formula, symmetry, measured, theory, computed E_g [eV]
monoclinic Al4GeO8, C2/m, -, DFT (r2SCAN), 4.77
tetragonal Ba3SiO5 (tribarium silicate), I4/mcm, -, DD-r2SCANH with spin-orbit coupling, 6.27
orthorhombic LiClO4 (lithium perchlorate), Pnma, -, DFT (r2SCAN), 7.00
triclinic Fe13O30Ti7, P1, -, hybrid DFT (HSE06), 1.08
stishovite (SiO2), P42/mnm, "optical gap 8.75 eV (single crystal, 290 K, optical absorption threshold)", hybrid DFT (HSE06), 7.66
cubic Hg3MgS4, P-43m, -, hybrid DFT (HSE06), 1.37
orthorhombic LiAlSe2 (lithium aluminum selenide), Pna21, "band gap 3.6 eV (powder, optical band gap)", hybrid DFT (HSE06), 4.17
rhombohedral CdCN2 (cadmium cyanamide), R-3m, -, hybrid DFT (HSE06), 3.63
orthorhombic HfMoN2, Pnma, -, hybrid DFT (HSE06), 0.00
monoclinic Cu2Ga2STe3, C2, -, HSE06+D3, 1.65
Fe5Si3, R-3m, "Fe5Si3 (P63/mcm): band gap 0 eV (metallic, no gap)", DFT (r2SCAN), 0.00
zincblende silver(I) fluoride, -, AgF (Fm-3m): band gap 2.8 eV (4.8 K), hybrid DFT (HSE06), 1.89